{"compound": "Co2Ni3", "space_group": "Immm", "method": "r2SCAN", "density of states within about 0.2 eV of the Fermi level [states/eV per atom]": 0.784, "spin polarisation near the Fermi level [%]": -65.88, "largest spin moment on one atom [μB]": 1.936}
{"compound": "TiZn2Al5", "space_group": "C2/m", "system": "-1% biaxial strain in the (010) plane", "method": "PBEsol", "density of states within about 0.2 eV of the Fermi level [states/eV per atom]": 0.345, "energy relative to the unstrained cell [meV/atom]": 1.922, "mean in-plane stress, positive in tension [GPa]": -1.967}
{"compound": "TiNiCo2", "space_group": "P4/mmm", "method": "LDA", "density of states within about 0.2 eV of the Fermi level [states/eV per atom]": 1.194, "mean Fermi velocity [10⁵ m/s]": 2.143, "spin polarisation near the Fermi level [%]": -18.40, "largest spin moment on one atom [μB]": 0.581}
{"compound": "Nb3In", "space_group": "Pm-3n", "system": "+2% biaxial strain in the (001) plane", "method": "SCAN", "density of states within about 0.2 eV of the Fermi level [states/eV per atom]": 1.421}
{"compound": "Sr4AuZn3", "space_group": "Pmm2", "method": "LDA", "density of states within about 0.2 eV of the Fermi level [states/eV per atom]": 0.777}
{"compound": "Ti2GeN", "space_group": "P6_3/mmc", "system": "+6.75% shear strain between [0001] and [1-100]", "method": "vdW-DF-cx", "density of states within about 0.2 eV of the Fermi level [states/eV per atom]": 0.549}
{"compound": "IrCo8", "space_group": "I4/mmm", "system": "at 8 GPa", "method": "r2SCAN-L", "density of states within about 0.2 eV of the Fermi level [states/eV per atom]": 1.106, "spin polarisation near the Fermi level [%]": -58.15, "largest spin moment on one atom [μB]": 1.694}
{"compound": "Ta3NbN4", "space_group": "Imm2", "method": "r2SCAN", "density of states within about 0.2 eV of the Fermi level [states/eV per atom]": 0.032}
{"compound": "TiNi4Zn2Ge", "space_group": "P4/mmm", "method": "AM05", "density of states within about 0.2 eV of the Fermi level [states/eV per atom]": 0.641}
{"compound": "TiNb2CrN4", "space_group": "R3m", "method": "HSE12s", "density of states within about 0.2 eV of the Fermi level [states/eV per atom]": 0.265, "spin polarisation near the Fermi level [%]": -1.02, "largest spin moment on one atom [μB]": 2.631}
{"compound": "CoAu3Sn4", "space_group": "P-3m1", "method": "BLYP", "density of states within about 0.2 eV of the Fermi level [states/eV per atom]": 0.440}
{"compound": "MnSn", "space_group": "C2/m", "method": "PBEsol", "density of states within about 0.2 eV of the Fermi level [states/eV per atom]": 0.648, "spin polarisation near the Fermi level [%]": -37.12, "shear modulus (Hill average) [GPa]": 65.70, "Young's modulus (Hill average) [GPa]": 163.4, "largest spin moment on one atom [μB]": 2.572, "Poisson's ratio (Hill average)": 0.244}
{"compound": "MnGa4", "space_group": "Im-3m", "method": "HISS", "remark": "not the ground state", "density of states within about 0.2 eV of the Fermi level [states/eV per atom]": 0.330, "spin polarisation near the Fermi level [%]": 21.30, "largest spin moment on one atom [μB]": 3.147, "experimental value": "ordered moment = 0.8 μB (for Mn, at 1.5 K, by neutron powder diffraction, on a polycrystal)"}
{"compound": "CaZnSi", "space_group": "P6_3/mmc", "system": "-2.25% biaxial strain in the (0001) plane", "method": "PBEsol", "density of states within about 0.2 eV of the Fermi level [states/eV per atom]": 0.299, "energy relative to the unstrained cell [meV/atom]": 10.70, "mean in-plane stress, positive in tension [GPa]": -3.658}
{"compound": "V4CrMn", "space_group": "P4/mmm", "system": "+1.2% biaxial strain in the (100) plane", "method": "LDA", "density of states within about 0.2 eV of the Fermi level [states/eV per atom]": 0.799, "energy relative to the unstrained cell [meV/atom]": 4.415, "mean in-plane stress, positive in tension [GPa]": 5.258}
{"compound": "MnFeCo4Ga2", "space_group": "P4/mmm", "method": "PBEsol", "density of states within about 0.2 eV of the Fermi level [states/eV per atom]": 0.423, "spin polarisation near the Fermi level [%]": 64.29, "largest spin moment on one atom [μB]": 2.785, "magnetocrystalline anisotropy (positive for an easy axis) [meV/atom]": -0.002, "magnetocrystalline anisotropy per volume (positive for an easy axis) [MJ/m³]": -0.034, "orbital moment of the most magnetic element [μB]": 0.014}
{"compound": "CoPd2", "space_group": "C2/m", "system": "spins ferromagnetic", "method": "PBEsol+SOC", "density of states within about 0.2 eV of the Fermi level [states/eV per atom]": 1.022, "largest spin moment on one atom [μB]": 2.002, "largest orbital moment on one atom, in size [μB]": 0.078}
{"compound": "LiMoPO", "space_group": "Pmma", "system": "+2.4% biaxial strain in the (100) plane", "method": "vdW-DF2", "density of states within about 0.2 eV of the Fermi level [states/eV per atom]": 0.670}
{"compound": "BaAuZn2Si", "space_group": "I4mm", "method": "r2SCAN+rVV10", "density of states within about 0.2 eV of the Fermi level [states/eV per atom]": 0.347}
{"compound": "InGa2N2Sb", "space_group": "P3m1", "method": "rev-vdW-DF2", "density of states within about 0.2 eV of the Fermi level [states/eV per atom]": 0.197, "elastic constant C11 [GPa]": 120.7, "elastic constant C12 [GPa]": 67.56, "elastic constant C13 [GPa]": 13.84, "elastic constant C33 [GPa]": 39.12, "elastic constant C44 [GPa]": -2.75}
{"compound": "InGeSb", "space_group": "R3m", "method": "r2SCAN", "density of states within about 0.2 eV of the Fermi level [states/eV per atom]": 0.341, "mean Fermi velocity [10⁵ m/s]": 7.752}
{"compound": "CdHg4Se2Te3", "space_group": "C2/m", "method": "v2-sregTM", "density of states within about 0.2 eV of the Fermi level [states/eV per atom]": 0.455}
{"compound": "hcp Ru", "space_group": "P63/mmc", "system": "+0.75% uniaxial strain along [11-20]", "method": "LAK", "density of states within about 0.2 eV of the Fermi level [states/eV per atom]": 0.833, "mean Fermi velocity [10⁵ m/s]": 6.359, "energy relative to the unstrained cell [meV/atom]": 1.167, "uniaxial stress, positive in tension [GPa]": 3.312}
{"compound": "AuGe4", "space_group": "Ccce", "method": "LDA", "remark": "doubtful: the k-mesh, or the interpolation on it, may be too coarse", "density of states within about 0.2 eV of the Fermi level [states/eV per atom]": 0.401}